Co1 Ir2 Ni5 Si8 (space group #6), (001) biaxial strain, ε = +3% by GGA-PBE -> atomic volume 13.2 Å^3/atom
Pb2RuNbO6 (space group P4/mmm), at 1.5 GPa by GGA-PBE -> density of states N(E) averaged over approximately EF ± 0.2 eV 0.354 states/eV per atom, largest on-site spin moment 0.026 Bohr magnetons
Co1 Cu1 (space group #221), at p = 10 GPa by r2SCAN+rVV10 (remark: doubtful: it includes the strain energy of another functional's geometry) -> relative enthalpy ΔH vs. the Cmmm polymorph 144.3 meV per atom
B1 Co1 (space group #62), (001) biaxial strain, ε = -1.6% by LDA -> atomic volume 7.2 Å^3/atom [measured: unstrained B1 Co1 (Pnma): volume = 7.86 Å³/atom (diffraction)]
Ag1 In3 Ni2 (space group #65) by r²SCAN -> density 8.400 g/cm^3, mean NN distance 2.659 Å, a 5.608 Å, unit-cell edge length b 9.107 Å, length of lattice vector c 4.411 Å, average distance from the Ag site to its 10 nearest neighbors 2.775 Å
Mn1 O3 Zr1 (space group #161), (0001) biaxial strain, ε = -3% by GGA-PBE (remark: doubtful) -> hole effective mass mh* harmonically averaged over directions 6.141 m_0
C3 Si1 (space group #44), [100] axis strained uniaxially by +2% by GFN1-xTB (tight binding) -> me* 0.73 m_0
orthorhombic La2Ti2O7 (space group #36), (001) biaxial strain, ε = -0.75% by GGA-PBE (remark: doubtful) -> hole effective mass mh* harmonically averaged over directions 3.506 m_0
Ca1 Cd4 Sb4 Zr1 (space group #10), (001) biaxial strain, ε = -1.5% by GGA-PBEsol -> longest Cd–X distance (X = first-shell neighbor) 3.183 Å, lattice strain Δd/d0 of the (001) planes 1.923 %
zinc-blende ZnS (space group F-43m) by LDA+U -> calculated energy gap 2.31 eV [measured: band gap = 3.68 eV (cubic, 298 K)]
InGaP2 (space group P3m1), +3% biaxial strain in the (0001) plane by GFN1-xTB (tight binding) (remark: without LO-TO splitting) -> highest-frequency Γ mode without LO–TO splitting 356 cm^-1 [measured: unstrained InGaP2 (alloy, F-43m): highest zone-centre phonon = 372 cm⁻¹ (infrared transmission)]
Ba2 O6 Ru1 Ta1 (space group #225) by GGA-PBE (remark: doubtful) -> spin polarisation near the Fermi level -79.99 %, largest on-site spin moment 0.711 Bohr magnetons
B2 PtTi (space group Pm-3m) by GGA-PBEsol (remark: without LO-TO splitting) -> highest-frequency Γ mode without LO–TO splitting 150 cm^-1
Ba2TiSnO6 (space group P4/mmm) by rigid-ion Morse (force field) -> atomic volume 13.4 Å^3/atom
Mg2 Pb1 S1 Se2 (space group #164) by revPBE -> me* 0.34 m_0
Mo3 S4 Se4 W1 (space group #156), (0001) biaxial strain, ε = +1.2% by PET-OMat-S+D3(BJ) (machine-learned potential) -> strain energy 3.957 meV per atom, direction-averaged in-plane stress σip (positive for tension) 2.793 GPa